DFT results

We ran HSE06 on orthorhombic Al6Co5Ir (space group Cmmm, orthorhombic) and found that its electronic density of states near the Fermi level (within about 0.4 eV) is 0.252 states/eV per atom.
We ran r2SCAN on rhombohedral SnHfFeLiO6 (space group R3, rhombohedral) (remark: not the ground state) and found that its formation energy is -2.34 eV/atom.
When orthorhombic Cu3Mo4 (space group Fmmm, orthorhombic) is calculated with MACE-MPA-0 (machine-learned potential) (remark: without LO-TO splitting), the highest optical phonon frequency at Γ is 210 cm-1.
We ran HSE06 on monoclinic Al5Ni2Ti (space group P2/m, monoclinic) and found that its calculated band gap is 0.00 eV.
When hexagonal Zn3Pt2Ce (space group P6/mmm, hexagonal) (ε_biax = -1% in the (0001) plane) is calculated with MACE-MPA-0 (machine-learned potential), the strain energy is 1.798 meV per atom and the half-trace of the in-plane stress tensor (compression negative) is -1.650 GPa.
When AuZnI3 (space group C2/m) (on the lattice of InZnI3) is calculated with rev-vdW-DF2 (remark: doubtful: a control may not isolate what it is meant to, or may not be quite as described), the calculated Eg^dir is 2.193 eV.
When Pb5S2SeTe2 (space group I4mm) is calculated with MACE-MPA-0 (machine-learned potential) (remark: without LO-TO splitting), the highest optical phonon frequency at Γ is 238 cm-1.
When NiAs-type SnIr (ε_biax = -0.75% in the (11-20) plane) is calculated with HSE06, the volume is 19.2 Å^3/atom. Experiment gives unstrained SnIr (P63/mmc) a volume of 19.05 Å³/atom (diffraction).